PBEsol run on trigonal Mg₃Cd₃Se₅Te (P3m1, trigonal), uniaxial strain ∥ [0001]: -2.4% finished: volume per atom = 27.9 A^3/atom
PBEsol run on TaAg2Cu3 (P4mm) finished: volume per atom = 14.2 A^3/atom
MACE-MPA-0+D3(BJ) (machine-learned potential) run on monoclinic LiAgIn₂Se₂S₂ (C2, monoclinic) finished: volume per atom = 24.8 A^3/atom
PET-MAD-S 1.6 (machine-learned potential) run on triclinic Mg₄SiGe₃N₈ (P1, triclinic) finished: volume per atom = 11.5 A^3/atom
TM run on rhombohedral CsI₃ (R-3m, rhombohedral) finished: volume per atom = 44.9 A^3/atom; vs expt.: CsI3 (Pnma): volume = 47.45 Å³/atom (diffraction)
rev-vdW-DF2 run on cubic Al₄Sb₃P (P-43m, cubic) finished: volume per atom = 27.3 A^3/atom
MACE-MPA-0 (machine-learned potential) run on tetragonal RhCuAl₆ (P4/mmm, tetragonal) finished: volume per atom = 14.6 A^3/atom
SevenNet-l3i5 (machine-learned potential) run on rhombohedral InPO₂ (R-3m, rhombohedral) (remark: doubtful: it relaxed to a cell whose proportions differ from the given one's by over 8%) finished: volume per atom = 15.5 A^3/atom
HSE06 run on tetragonal Pb₆CdSe₇ (I4/mmm, tetragonal), ε_biax = +0.5% in the (110) plane finished: volume per atom = 28.9 A^3/atom
PBEsol run on Mg4AuAg2 (R-3m) finished: volume per atom = 19.3 A^3/atom
HSE12s run on Ti3Ag2NiGaAl2 (Amm2) finished: volume per atom = 15.5 A^3/atom
MACE-MPA-0 (machine-learned potential) run on Ti3Se (R-3c) finished: volume per atom = 18.8 A^3/atom
PET-OMat-S+D3(BJ) (machine-learned potential) run on trigonal Ga₂TeS (P-3m1, trigonal) finished: volume per atom = 25.6 A^3/atom
r²SCAN run on tetragonal Ag₂CuSbTe₄ (I-42m, tetragonal), uniaxial strain ∥ [100]: +2% finished: volume per atom = 31.4 A^3/atom
r²SCAN0 run on monoclinic Ca₃Ga₂P₄ (C2/c, monoclinic) finished: volume per atom = 22.2 A^3/atom
PET-MAD-S 1.6 (machine-learned potential) run on trigonal CdZn₃S₃Te (P3m1, trigonal), uniaxial strain ∥ [1-100]: +1.5% finished: volume per atom = 23.3 A^3/atom
r²SCAN run on trigonal Ru₃Al₂Sn (P-3m1, trigonal) finished: volume per atom = 14.3 A^3/atom
PBEsol run on tetragonal Cd₂SiS₄ (I-42m, tetragonal) finished: volume per atom = 23.9 A^3/atom
PBEsol run on orthorhombic MgCd₂S₃ (Immm, orthorhombic) finished: volume per atom = 19.0 A^3/atom
r²SCAN run on AuGe2SiP4 (Fmm2) finished: volume per atom = 20.3 A^3/atom
r²SCAN run on LaAlPAs (R3m) finished: volume per atom = 29.0 A^3/atom
PBEsol run on orthorhombic Sr₂Cu₃O₅ (Cmmm, orthorhombic) finished: volume per atom = 12.9 A^3/atom
HSE06 run on PtAu4 (I4/m), -0.75% biaxial strain in the (100) plane finished: volume per atom = 16.9 A^3/atom
PBEsol run on Sc3Ru2Cd (P4/mmm) finished: volume per atom = 17.7 A^3/atom